Computed values

r²SCAN predicts that SnSc3Te2 in Immm, #71 (remark: without LO-TO splitting) has a highest-frequency Γ mode without LO–TO splitting of 215 cm⁻¹.
SevenNet-l3i5 (machine-learned potential) predicts that Zn3HgS2Te2 in P3m1, #156 (remark: without LO-TO splitting) has a highest-frequency Γ mode without LO–TO splitting of 282 cm⁻¹.
PET-OMAD-S (machine-learned potential) predicts that MgSr2Ba in P4mm, #99 (remark: without LO-TO splitting) has a highest-frequency Γ mode without LO–TO splitting of 161 cm⁻¹.
GGA-PBEsol gives Co2Mo in Immm, #71 (+3% biaxial strain in the (001) plane, other dimensions held) (remark: without LO-TO splitting) a highest-frequency Γ mode without LO–TO splitting of 219 cm⁻¹.
GGA-PBEsol predicts that VSrF6 in R-3m, #166 (on the lattice of BaVF6) (remark: without LO-TO splitting) has a highest-frequency Γ mode without LO–TO splitting of 588 cm⁻¹.
GGA-PBEsol predicts that Co2NiSi3 in P4/mmm, #123 (remark: without LO-TO splitting) has a highest-frequency Γ mode without LO–TO splitting of 381 cm⁻¹.
HISS predicts that FrRb2TaO4 in I-42m (remark: without LO-TO splitting) has a highest-frequency Γ mode without LO–TO splitting of 868 cm⁻¹.
GFN1-xTB (tight binding) predicts that BN in P-6m2, #187 (+1.5% uniaxial strain along [0001], other dimensions held) (remark: without LO-TO splitting) has a highest-frequency Γ mode without LO–TO splitting of 1255 cm⁻¹. Measurements on unstrained BN (hexagonal, AA' stacking, P63/mmc) find a highest zone-centre phonon of 1367 cm⁻¹ (infrared spectroscopy).
r²SCAN gives AgK3Cl4 in Cmmm, #65 (remark: without LO-TO splitting) a highest-frequency Γ mode without LO–TO splitting of 197 cm⁻¹.
GGA-PBEsol gives Rh2NbMo5 in P-4m2, #115 (remark: without LO-TO splitting) a highest-frequency Γ mode without LO–TO splitting of 313 cm⁻¹.
r²SCAN predicts that chalcopyrite MgSiAs2 (+1.6% biaxial strain in the (100) plane) (remark: without LO-TO splitting) has a highest-frequency Γ mode without LO–TO splitting of 386 cm⁻¹.
BEEF-vdW predicts that GaIn4PAs4 in Imm2, #44 (-2.4% uniaxial strain along [010], other dimensions held) (remark: without LO-TO splitting) has a highest-frequency Γ mode without LO–TO splitting of 306 cm⁻¹.
GGA-PBEsol gives L10 CuPd (remark: without LO-TO splitting) a highest-frequency Γ mode without LO–TO splitting of 223 cm⁻¹.
MACE-MPA-0 (machine-learned potential) predicts that NbPd6Sn in P4/mmm (remark: without LO-TO splitting) has a highest-frequency Γ mode without LO–TO splitting of 205 cm⁻¹.
GGA-PBEsol gives CuIr2Y2 in Immm, #71 (-3% uniaxial strain along [010]) (remark: without LO-TO splitting) a highest-frequency Γ mode without LO–TO splitting of 224 cm⁻¹.
GGA-PBEsol gives InGa3PSb3 in Pmm2 (remark: without LO-TO splitting) a highest-frequency Γ mode without LO–TO splitting of 300 cm⁻¹.
MACE-MPA-0 (machine-learned potential) predicts that CuPd2Zn in Fm-3m, #225 (remark: without LO-TO splitting) has a highest-frequency Γ mode without LO–TO splitting of 185 cm⁻¹.
PET-OMat-S+D3(BJ) (machine-learned potential) predicts that AsS2 in C2/m (on the lattice of SbS2) (remark: without LO-TO splitting) has a highest-frequency Γ mode without LO–TO splitting of 477 cm⁻¹.
r²SCAN predicts that MgB2GeO6 in R-3 (+4.5% biaxial strain in the (11-20) plane, other dimensions held) (remark: without LO-TO splitting) has a highest-frequency Γ mode without LO–TO splitting of 1210 cm⁻¹.
GGA-PBEsol gives ordered Mg0.4Zn0.6O in I4/mmm, #139 (remark: without LO-TO splitting) a highest-frequency Γ mode without LO–TO splitting of 587 cm⁻¹.
PET-OMat-S (machine-learned potential) gives NiPtRuW in I-4m2, #119 (remark: without LO-TO splitting) a highest-frequency Γ mode without LO–TO splitting of 211 cm⁻¹.
GGA-PBEsol gives spinel In2CdO4 (+2.4% biaxial strain in the (111) plane) (remark: without LO-TO splitting) a highest-frequency Γ mode without LO–TO splitting of 559 cm⁻¹.
r²SCAN predicts that Ag2ZnPbSe4 in I-42m (at 3 GPa) (remark: without LO-TO splitting) has a highest-frequency Γ mode without LO–TO splitting of 230 cm⁻¹.
r²SCAN predicts that Ge5Sn in P-3m1, #164 (remark: without LO-TO splitting) has a highest-frequency Γ mode without LO–TO splitting of 281 cm⁻¹.
LDA gives WSnBaO6 in P312, #149 (remark: without LO-TO splitting) a highest-frequency Γ mode without LO–TO splitting of 782 cm⁻¹.
LDA gives CuBe5 in F-43m, #216 (remark: without LO-TO splitting) a highest-frequency Γ mode without LO–TO splitting of 972 cm⁻¹.
r²SCAN predicts that BeO in I4/m, #87 (+4.5% biaxial strain in the (001) plane) (remark: without LO-TO splitting) has a highest-frequency Γ mode without LO–TO splitting of 963 cm⁻¹. In the lab, unstrained BeO (bromellite, P63mc) shows a highest zone-centre phonon of 1097 cm⁻¹ (Raman).
GGA-PBEsol gives AlGa5P4As2 in P3m1, #156 (remark: without LO-TO splitting) a highest-frequency Γ mode without LO–TO splitting of 454 cm⁻¹.
r²SCAN predicts that PbSrP in P4/nmm, #129 (remark: without LO-TO splitting) has a highest-frequency Γ mode without LO–TO splitting of 325 cm⁻¹.
optB88-vdW predicts that YZrSb2 in R-3m (remark: without LO-TO splitting) has a highest-frequency Γ mode without LO–TO splitting of 190 cm⁻¹.
PET-OMAD-S+D3(BJ) (machine-learned potential) predicts that Cu2CdSnSe3Te in Cm (-0.5% biaxial strain in the (010) plane) (remark: without LO-TO splitting) has a highest-frequency Γ mode without LO–TO splitting of 231 cm⁻¹.
GAM gives Be4CsP3 in P4/mmm, #123 (-1% uniaxial strain along [100]) (remark: without LO-TO splitting) a highest-frequency Γ mode without LO–TO splitting of 624 cm⁻¹.